{"compound": "Hg₂Mg₄TeS₅", "space_group": "P1", "method": "PET-OMAD-S (machine-learned potential)", "polycrystalline shear wave velocity [km s⁻¹]": 1.861, "elastic Debye temperature θD [K]": 214.0}
{"compound": "Cd₄RbP₂Sb", "space_group": "R3̄m", "method": "PBEsol", "lowest zone-center optical phonon frequency (negative if imaginary) [cm^-1]": 28.96}
{"compound": "Cs2SnCl4Br2", "space_group": "C2/m", "method": "PBEsol", "lowest zone-center optical phonon frequency (negative if imaginary) [cm^-1]": 34.27, "mean electronic dielectric constant ε∞": 3.192, "zero-frequency electronic refractive index (directional average)": 1.787}
{"compound": "ordered Ga₀.₂In₀.₈N", "space_group": "Imm2", "method": "HSE06", "calculated band gap Eg [eV]": 0.8, "experiment": "Ga0.2In0.8N (alloy, P63mc): band gap 0.98 eV (film, 10 K, photoluminescence)"}
{"compound": "PdV₂", "space_group": "P4/nmm", "system": "external pressure of 2 GPa", "method": "HSE12s", "remark": "without LO-TO splitting", "highest Γ-point phonon frequency [cm^-1]": 374}
{"compound": "ordered GeSe₀.₅S₀.₅", "space_group": "Pmc2₁", "method": "HSE06", "remark": "doubtful: it includes the strain energy of another functional's geometry", "mixing energy relative to GeSe and GeS in the Pnma structure [meV/atom]": 6.333}
{"compound": "In4NPAs2", "space_group": "P3m1", "method": "HSE06", "calculated band gap Eg [eV]": 0.0}
{"compound": "CaSnS2", "space_group": "P4/mmm", "method": "PET-OMAD-S (machine-learned potential)", "V/N [A^3/atom]": 23}
{"compound": "Al₄AgCaGe₂", "space_group": "R3̄m", "method": "r2SCAN", "mass per unit volume [g cm⁻³]": 4.086, "average nearest-neighbor distance [Å]": 2.634, "unit-cell edge length a [Å]": 4.189, "unit cell dimension c [Å]": 32.18, "⟨d⟩ from the Ag site to its 8 NNs [Å]": 2.597}
{"compound": "Rb2ZnSiTe4", "space_group": "I-42m", "method": "PBEsol", "lowest zone-center optical phonon frequency (negative if imaginary) [cm^-1]": 43.00}
{"compound": "AlGa₃PAs₃", "space_group": "Pmm2", "method": "mBEEF", "remark": "doubtful: the cell may not be fully relaxed", "calculated band gap Eg [eV]": 1.5}
{"compound": "CuNi", "space_group": "R3̄m", "method": "r2SCAN", "total magnetic moment per atom [Bohr magnetons per atom]": 0.3}